With WC, we obtain for Sr2AuSb in I4/mmm, No. 139 a cell volume per atom of 29 A^3/atom. With MACE-MPA-0 (machine-learned potential), we obtain for ScPtNi2 in P4/mmm (at 10 GPa) a cell volume per atom of 13 A^3/atom. With DFT (r2SCAN), we obtain for Ta4Ti3 in P6/mmm, No. 191 a cell volume per atom of 18 A^3/atom. As measured, NbRh3 (Pm-3m) has a volume of 14.43 Å³/atom (diffraction). Calculations on NbRh3 in Pm-3m with MS0 yield a cell volume per atom of 14 A^3/atom. Calculations on Hg2ZnSeTe2 in Imm2, No. 44 (-1.2% [100] uniaxial strain) with hybrid DFT (HSE06) yield a cell volume per atom of 31 A^3/atom. With r²SCAN+SOC, we obtain for HfTiIn in P4/nmm, No. 129 a cell volume per atom of 21 A^3/atom. Calculations on Cd3ZnS3Te in P3m1, No. 156 (biaxial ε∥ = -1.5%, (0001) plane) with PET-OMat-S (machine-learned potential) yield a cell volume per atom of 26 A^3/atom. Calculations on O3-sodium cobalt oxide in R-3m, No. 166 (biaxial ε∥ = +2%, (0001) plane) with PET-MAD-S 1.6+D3(BJ) (machine-learned potential) yield a cell volume per atom of 9 A^3/atom. Calculations on LaTa2Ir2 in I4/mmm, No. 139 with DFT (PBEsol) yield a cell volume per atom of 21 A^3/atom. With DFT (PBEsol), we obtain for Ag2CuZn in C2/m a cell volume per atom of 15 A^3/atom. With DFT (r2SCAN), we obtain for Ba2NaO3 in Immm a cell volume per atom of 19 A^3/atom. Calculations on Pb2Sn2SeTe3 in R-3m, No. 166 with r²SCAN+rVV10 yield a cell volume per atom of 32 A^3/atom.